Computed values

Compound	Space group	System	Functional	Result	experiment
Pd2Pt5Fe5	C2/m	-	r2SCAN	average DOS within approximately ±0.4 eV of the Fermi level 0.662 states/eV per atom; spin polarisation near the Fermi level -49.01 %; largest atomic spin magnetic moment 3.280 μB	-
δ-Ni2Al3	-	point defect Si_Ni, site fraction 1/18	N12	substitutional energy 1.2 eV	-
zinc-blende InSb	F-43m	-	MACE-MPA-0 (machine-learned potential)	volume 36 Å³/atom	volume = 33.85 Å³/atom (diffraction)
Zn2MgSrGe2	-	(11-20) thin film, slab thickness of about 9 Å, indexed in the ordered cell, Zn atoms nearest the surface replaced with Ag	r2SCAN	work function 3.9 eV	-
enargite-type Cu3PSe4	-	point defect Ag_Cu (site 1 of 2), site fraction 1/12	HSE06	theoretical largest spacing between adjacent energy levels near the Fermi level 1.133 eV; theoretical gap between the highest occupied and lowest unoccupied levels 1.133 eV	undoped Cu3PSe4 (Pmn21): band gap = 1.35 eV (optical band gap)
Si2GeSn	P-3m1	point defect Bi_Ge, site fraction 1/8	PBEsol	substitutional energy 1.1 eV	-
Cu3AsS4	I-42m	-	r2SCAN+SOC	average DOS within approximately ±0.4 eV of the Fermi level 0.182 states/eV per atom	-
AuY2	Pnma	point defect Pd_Au, site fraction 1/8	r2SCAN	lattice constant a 7.147 angstrom; cell parameter along the b axis 4.964 angstrom; cell parameter along the c axis 8.904 angstrom; average distance from the dopant site to its 7 nearest neighbors 2.991 angstrom; change in average atomic volume -0.413 %	-